{"compound": "SnC2N2Se2", "space_group": "#2", "system": "at 2 GPa", "method": "MS1", "remark": "doubtful", "hole eff. mass (directional harmonic avg.) [mₑ]": 0.528}
{"compound": "LaSb2O4Cl", "space_group": "#123", "method": "SevenNet-l3i5 (machine-learned potential)", "VRH shear modulus G [GPa]": 18.92, "Hill Young's modulus E_H [GPa]": 51.69, "single-crystal elastic constant C11 [GPa]": 152.5, "single-crystal elastic constant C12 [GPa]": 70.87, "single-crystal elastic constant C13 [GPa]": 25.73, "single-crystal elastic constant C33 [GPa]": 78.95}
{"compound": "NaMg3CdP3", "space_group": "Pmm2", "method": "DFT (PBEsol)", "E_f [eV atom⁻¹]": -0.43}
{"compound": "HfCuSiP", "space_group": "#129", "method": "DFT (PBEsol)", "average volume per atom [Å^3/atom]": 14.6}
{"compound": "H4SnNCl3", "space_group": "#146", "method": "r2SCAN meta-GGA", "remark": "doubtful: it includes the strain energy of another functional's geometry", "E_f [eV atom⁻¹]": -0.81}
{"compound": "C14H12Ag2F6N4S4", "space_group": "P-1", "method": "HSE06+D3(BJ)", "remark": "doubtful: the cell isn't fully relaxed", "E_f [eV atom⁻¹]": -0.34}
{"compound": "W2AlInS8", "space_group": "#8", "method": "HSE06 hybrid DFT", "average volume per atom [Å^3/atom]": 20.2}
{"compound": "Mn5Ge3", "space_group": "#140", "experimental value": "MnGe0.6 (alloy, P63/mcm): saturation moment per atom 1.762 μB (2 K, magnetization isotherm)", "method": "DFT (PBEsol)", "magnetic moment per atom [μ_B/atom]": 1.24}
{"compound": "SrAg2S2", "space_group": "#141", "method": "SevenNet-0 (machine-learned potential)", "average volume per atom [Å^3/atom]": 24.6}
{"compound": "Ca3In2O6", "space_group": "#139", "system": "at 12 GPa", "method": "r2SCAN meta-GGA", "unit-cell edge length a [Å]": 3.968, "unit cell dimension c [Å]": 18.67, "density ρ [g/cm^3]": 5.038, "avg. NN distance r_NN [Å]": 2.074, "minimum first-shell distance around O [Å]": 2.017, "distance from O to its farthest first-shell neighbor [Å]": 2.102}
{"compound": "SnSi4C3Ge2", "space_group": "#44", "method": "r²SCAN+rVV10", "density of states N(E) averaged over approximately E_F ± 0.2 eV [states/eV per atom]": 0.145}
{"compound": "Ti3TaC3", "space_group": "#63", "system": "(010) plane strained biaxially by +1.6%", "method": "mBEEF", "density of states N(E) averaged over approximately E_F ± 0.4 eV [states/eV per atom]": 0.366}
{"compound": "Nb2W2CN2", "space_group": "C2", "system": "Imm2 order", "method": "optB88-vdW", "density of states N(E) averaged over approximately E_F ± 0.4 eV [states/eV per atom]": 0.391}
{"compound": "C9H7P3", "space_group": "#2", "system": "(001) plane strained biaxially by -1%", "method": "HSE06+D3", "average volume per atom [Å^3/atom]": 13.9}
{"compound": "CdAt2", "space_group": "I-42d", "method": "PET-MAD-S 1.6 (machine-learned potential)", "remark": "doubtful: it relaxed to a cell whose proportions differ from the given one's by over 8%", "lowest zone-centre optic mode frequency (negative when imaginary) [cm-1]": 25.71}
{"compound": "Ti3Zr3VBi2", "space_group": "#189", "method": "PET-OMat-S (machine-learned potential)", "E_f [eV atom⁻¹]": -0.22}
{"compound": "InAl4As4Sb", "space_group": "#160", "method": "vdW-DF3-opt2", "remark": "doubtful: it includes the strain energy of another functional's geometry", "E_f [eV atom⁻¹]": -0.37}
{"compound": "CaLaAuCd", "space_group": "#216", "system": "lattice parameters set to CaLaAuZn values", "method": "r2SCAN meta-GGA", "bulk modulus [GPa]": 72}
{"compound": "YCuSi", "space_group": "#129", "method": "HSE06 hybrid DFT", "density of states N(E) averaged over approximately E_F ± 0.2 eV [states/eV per atom]": 0.245}
{"compound": "Sn3Br4I2", "space_group": "#164", "method": "r²SCAN+rVV10", "average volume per atom [Å^3/atom]": 36.2}
{"compound": "CeGa", "space_group": "#63", "system": "(001) plane strained biaxially by -2%", "method": "LDA+SOC", "magnetic moment per atom [μ_B/atom]": 0.34}
{"compound": "Ca3SiO", "space_group": "Pnma", "system": "-0.75% uniaxial strain along [100]", "experimental value": "unstrained Ca3SiO (Pnma): volume 20.98 Å³/atom (diffraction)", "method": "vdW-DF2", "average volume per atom [Å^3/atom]": 21.7}
{"compound": "V2O5", "space_group": "Pnma", "experimental value": "V2O5 (Pmmn): refractive index 2.42", "method": "BEEF-vdW", "photon energy at which the absorption coefficient reaches 10 μm⁻¹ [eV]": 2.382, "spectral reflectance at 589 nm [%]": 24.61, "refractive index n (λ = 589 nm)": 2.968, "imaginary part of the refractive index at 589 nm": 0.025, "refractive index n (λ = 193 nm)": 2.185, "imaginary part of the refractive index at 193 nm": 1.701}
{"compound": "rutile magnesium fluoride", "system": "biaxially strained by +3% in the (110) plane, cell otherwise fixed", "experimental value": "unstrained MgF2 (P42/mnm): highest zone-centre phonon 515 cm⁻¹ (polarized Raman scattering at room temperature)", "method": "DFT (PBEsol)", "remark": "without LO-TO splitting", "ω_max(Γ) [cm-1]": 467}
{"compound": "carbon dioxide phase III", "system": "biaxially strained by +2.25% in the (010) plane, cell otherwise fixed", "method": "r²SCAN+D4", "E_strain [meV atom⁻¹]": 0.883, "mean in-plane stress (negative in compression) [GPa]": 0.391}
{"compound": "ZrNbC2", "space_group": "#164", "method": "HSE06 hybrid DFT", "calculated band-gap energy [eV]": 0.00}
{"compound": "LaFeNb2O7Br", "space_group": "#123", "method": "v2-sregTM", "magnetic moment per atom [μ_B/atom]": 0.34}
{"compound": "BaLuAgS2Te", "space_group": "#63", "method": "DFT (PBEsol)", "electron effective mass m* [mₑ]": 0.67}
{"compound": "montroydite (mercury(II) oxide)", "space_group": "#62", "system": "-1.6% axial strain in the [010] direction", "method": "optB88-vdW", "remark": "doubtful", "hole eff. mass (directional harmonic avg.) [mₑ]": 1.273}
{"compound": "Ga3Al3N5P", "space_group": "#25", "method": "SevenNet-0 (machine-learned potential)", "bulk modulus [GPa]": 154}
{"compound": "triclinic tetrathiafulvalene (C6H4S4)", "method": "SCAN", "remark": "doubtful", "electron effective mass m* [mₑ]": 2.97}
{"compound": "PbMnWO6", "space_group": "P312", "system": "spins 90° spiral", "method": "AM05", "largest local spin magnetic moment μ_spin [μ_B]": 2.599, "E − E(FM start) [meV per Mn atom]": -5.515}